When NbMo in Cmm2 is calculated with GGA-PBEsol, the volume is 16.3 Å^3/atom.
When C3 Nb2 Ta1 in Immm (+2% biaxial strain parallel to (001)) is calculated with r²SCAN, the volume is 11.5 Å^3/atom.
We ran DFT-LDA on body-centered cubic titanium and found that its volume is 15.8 Å^3/atom. Measurements on Ti (Im-3m) find a volume of 17.68 Å³/atom (298 K, diffraction).
We ran GGA-PBE on Co1 Nd1 Rb1 Se3 in Cmcm and found that its volume is 30.6 Å^3/atom.